Calculated properties

| crystal | space group | system | theory | result | experiment |
|---|---|---|---|---|---|
| wurtzite MgTe | P63mc | -1.5% biaxial strain in the (0001) plane | B1WC | cell volume per atom 32.5 Å3/atom | unstrained MgTe (P63mc): volume 33.00 Å³/atom (diffraction) |
| trigonal Ru3Rh2Pt | P3m1, #156 | - | PBEsol | basal-plane ρλ 3.994 10⁻¹⁶ Ω m²; bulk resistivity × MFP, c direction 9.007 10⁻¹⁶ Ω m²; Poisson's ratio (Hill) 0.265; polycrystalline longitudinal sound velocity 6.218 km s⁻¹; transverse wave speed c_T in a polycrystalline solid 3.514 km s⁻¹; elastic Debye temperature θ_D 486.5 K | - |
| tetragonal LaPdMnGe2 | I-4m2, #119 | (110) plane strained biaxially by -1% | r²SCAN+rVV10 | cell volume per atom 19.1 Å3/atom | - |
| tetragonal AgCd2AlS4 | I-42m, #121 | - | PET-OMat-S+D3(BJ) (machine-learned potential) | bulk modulus B_0 64 GPa | - |